formula  space group  system  expt.  method  remark  result
CuFe<sub>2</sub>V<sub>3</sub>O<sub>12</sub>  P-1  -  -  r2SCAN+U  -  largest local moment 3.94 μ_B; saturation magnetization 0.00 T; energy of the lowest non-ferromagnetic order relative to the ferromagnetic state -6 meV per magnetic atom
WRu<sub>7</sub>  P-6m2  -  -  r²SCAN  -  calculated energy gap 0.0 eV
Ag2CdSiSe3S  Cm  -  -  r²SCAN  -  total magnetic moment per atom 0.0 Bohr magnetons per atom
AlWO<sub>4</sub>  C2/m  -  volume 9.78 Å³/atom (diffraction)  r2SCAN+U  -  volume 10 Å³ per atom
chalcopyrite CdSiAs2  I-42d  -  band gap 1.55 eV  HSE  -  calculated minimum direct band gap 1.43 eV
WAl  P4/nmm  -  -  r²SCAN  -  shear modulus G 124 GPa; Young's modulus E 309 GPa
L21 SnPd$_2$Tm  -  (111)-oriented surface  -  r2SCAN+rVV10  -  workfunction 4.6 eV
YZnAl  P63/mmc  -  -  r²SCAN  -  volume 21 Å³ per atom
TaVO4  I41md  -  -  spin-polarised G0W0 from HSE06 (with r2SCAN+U's spin-orbit coupling added)  -  exchange splitting of the conduction band minimum from G0W0 on top of HSE06 including spin-orbit coupling 0.30 eV; E<sub>g</sub> (HSE06+G0W0+SOC) 3.10 eV; energy of the lowest unoccupied d state above the CBM (G0W0 on HSE06, with SOC) 0.00 eV
LiScSe2  R-3m  -  -  HSE  -  calculated energy gap 2.0 eV
Bi<sub>8</sub>S<sub>3</sub>  R-3m  -  -  r2SCAN+rVV10  -  volume 31 Å³ per atom
Hf2MoIr  Fm-3m  -  -  r²SCAN  -  ΔH<sub>f</sub> -0.6 eV per atom
Ti<sub>4</sub>VN<sub>4</sub>  I4/m  double counting: fixed, bands: pbesol, kelvin: 600  -  PBEsol+DMFT at 600 K with a fixed double counting  -  magnetic-ion contribution to the states at the poorer edge of the DMFT gap (0 if there is no gap or a wide band sets it) 0.00 %
Mg<sub>3</sub>HfNi<sub>8</sub>  R3m  -  -  r²SCAN  -  compression modulus 153 GPa
Au<sub>2</sub>I<sub>3</sub>Cl  P-1  -  -  r2SCAN+rVV10  -  ΔH<sub>f</sub> -0.1 eV per atom
MnAl3  I4/mmm  -  MnAl3 (phase not stated): density 3.896 g/cm³ (X-ray)  r²SCAN  -  calculated density 3.92 g/cc; ΔE vs. competing phases 4 meV/atom; cohesive energy per atom 3.72 eV per atom; Fermi-level density of states 0.40 per eV per atom
RbHo2Cu3S5  Cmcm  -  -  HSE  4f levels left out  calculated minimum direct band gap 2.51 eV
Ba<sub>5</sub>Ru<sub>2</sub>O<sub>9</sub>(O<sub>2</sub>)  C2/c  -  -  HSE  -  calculated energy gap 2.7 eV
Sr<sub>2</sub>BN<sub>2</sub>Cl  Pnma  -  Sr2BN2Cl (orthorhombic): density 3.501 g/cm³ (X-ray density)  r²SCAN  -  calculated density 3.46 g/cc; ΔE vs. competing phases -33 meV/atom; cohesive energy per atom 5.15 eV per atom
TiMoB  Cmcm  -  -  r²SCAN  -  shear modulus G 131 GPa; Young's modulus E 331 GPa
K2CeTe3O12  R-3m  -  -  AFQMC on the volume (against r2SCAN)  -  volume correction ΔV/V from AFQMC -2.2 %
Cs<sub>2</sub>MoF<sub>6</sub>  P-3m1  -  -  r2SCAN+U  -  volume 19 Å³ per atom
In<sub>2</sub>SnO<sub>5</sub>  Pnnm  -  -  HSE  -  calculated energy gap 2.6 eV
YMoFe<sub>11</sub>  Imm2  -  -  r²SCAN  -  ΔH<sub>f</sub> 0.0 eV per atom